Simulation summary

Task: estimate the r2SCAN+rVV10 result for orthorhombic Bi3In2K3 (Cmcm, orthorhombic).
Answer: net spin moment 0.00 μB/atom

Q: What does PBE give for rhombohedral Y4Ba3O9 (R32, rhombohedral)?
A: The V/N is 17.3 Å^3/atom.

Q: What does r²SCAN give for orthorhombic AgCs2F6 (Cmcm, orthorhombic)?
A: The heat of formation is -2.02 eV per atom.

Task: estimate the r²SCAN result for monoclinic YLiSiSe4 (P2_1, monoclinic).
Answer: heat of formation -1.33 eV per atom

Task: estimate the r2SCAN+rVV10 result for tetragonal NbKO2S (P4mm, tetragonal).
Answer: theoretical band-gap energy 1.98 eV

Task: estimate the r2SCAN+rVV10 result for MnNaSi2O6 pyroxene.
Answer: heat of formation -2.72 eV per atom

Q: What does r²SCAN give for tetragonal Ir3NiMn4 (P4/mmm, tetragonal)?
A: The heat of formation is -0.41 eV per atom.

Task: estimate the r²SCAN result for Al(OH)F2 (I41/amd).
Answer: V/N 11.8 Å^3/atom

Task: estimate the r²SCAN result for orthorhombic Mn3Ca2Ba2O9 (Imm2, orthorhombic).
Answer: max. atomic moment 3.96 μ_B, magnetisation μ0M 0.00 T and energy advantage of parallel spin alignment over the best alternative arrangement -140 meV per magnetic atom

Task: estimate the PBE result for tetragonal OsLi4N4 (P4_2/nmc, tetragonal).
Answer: heat of formation -0.34 eV per atom

Task: estimate the PBE result for orthorhombic TaCuRb2S4 (Fddd, orthorhombic).
Answer: V/N 29.8 Å^3/atom
Experimentally, it has a volume of 28.19 Å³/atom (diffraction).

Task: estimate the r²SCAN result for Li2AgSn (Fm-3m).
Answer: net spin moment 0.00 μB/atom

Task: estimate the r²SCAN result for cubic TcWK2O6 (Fm-3m, cubic).
Answer: V/N 12.1 Å^3/atom

Q: What does r2SCAN+rVV10 give for Mn2Ni2Be (I4/mmm)?
A: The D_calc is 7.17 g/cm³, the ΔE vs. competing phases is 41 meV per atom, the crystal binding energy relative to isolated atoms is 4.39 eV per atom and the electronic density of states at the Fermi level N(EF) is 0.65 per eV per atom.

Task: estimate the PBEsol, harmonic result for tetragonal PtPdCuS3 (P-4m2, tetragonal) (element: Cu).
Answer: softest optical mode frequency at q = 0 in GGA-PBEsol (negative if unstable) 27 1/cm, highest zone-centre vibrational frequency in PBEsol neglecting LO–TO splitting 449 1/cm, minimum phonon wavenumber over wave vectors that double the unit cell (DFT-PBEsol, negative when imaginary) 14 1/cm, most negative phonon frequency (PBEsol, 0 if no imaginary modes) 0 1/cm, ω_max (PBEsol phonons) 449 1/cm and centroid of the PBEsol phonon density of states 233 1/cm

Task: estimate the r²SCAN result for tetragonal Ru2Tc4Ca3Si6 (I4/mmm, tetragonal).
Answer: heat of formation -0.58 eV per atom